DFT results

When cubic BaZrO3 (space group Pm-3m) is calculated with PBEsol, the volume is 14.7 Å³ per atom. Measurements on it find a volume of 14.73 Å³/atom (diffraction). We ran MACE-MPA-0 (machine-learned potential) on orthorhombic K₂La₂BiSb (space group Pmm2, #25) ((2+2) SL) and found that its volume is 36.4 Å³ per atom. We ran PBEsol on tetragonal In₂GaAlAs₄ (space group P4̄m2, #115) and found that its volume is 25.4 Å³ per atom. We ran PBEsol on tetragonal Zn₄S₂TeSe (space group P4̄m2, #115) ((2+2) SL) and found that its volume is 22.0 Å³ per atom. When triclinic CoCuAs₂P₂ (space group P1, #1) ((4+4) SL) is calculated with MACE-MPA-0 (machine-learned potential) (remark: doubtful: it relaxed to a cell whose proportions differ from the given one's by over 8%), the volume is 15.9 Å³ per atom. We ran PBEsol on tetragonal NiPd (space group P4/mmm, #123) ((3+3) SL) and found that its volume is 12.5 Å³ per atom. When orthorhombic Li₄Hf₂TaV (space group Pmm2, #25) ((1+1) SL) is calculated with PBE, the volume is 18.5 Å³ per atom. We ran PBE on orthorhombic CsAuO (space group Cmcm, #63) and found that its volume is 32.9 Å³ per atom. In the lab, CsAuO (I4/mmm) shows a volume of 26.54 Å³/atom (diffraction). We ran PBEsol on Pd (space group Fm-3m) and found that its volume is 14.6 Å³ per atom. In experiments on it, the volume is 14.75 Å³/atom (diffraction). We ran r²SCAN on monoclinic HfZr₂MoN₄ (space group Cm, #8) and found that its volume is 11.8 Å³ per atom. When ZrTi2VSi2Ge2 (space group Pmm2) (1 + 1 superlattice) is calculated with RPBE, the volume is 16.2 Å³ per atom. When monoclinic ordered ZnS₀.₇₅Se₀.₂₅ (space group Cm, #8) is calculated with MACE-MPA-0+D3(BJ) (machine-learned potential), the volume is 20.3 Å³ per atom. When rhombohedral palladium(II) bromide (PdBr₂) (space group R3̄m, #166) is calculated with vdW-DF-cx, the volume is 23.3 Å³ per atom. In the lab, PdBr2 (C2/c) shows a volume of 27.39 Å³/atom (diffraction). We ran PBE+D3(BJ) on trigonal WMoSe₂S₂ (space group P3m1, #156) ((4+4) SL) and found that its volume is 18.5 Å³ per atom. We ran PET-MAD-S 1.6 (machine-learned potential) on monoclinic In₃AlAs₂P₂ (space group Cm, #8) ((2+2) SL) and found that its volume is 25.6 Å³ per atom. When rhombohedral lithium niobate (space group R3c, #161) is calculated with PET-MAD-S 1.6 (machine-learned potential), the volume is 10.5 Å³ per atom. Measurements on it find a volume of 10.62 Å³/atom (diffraction).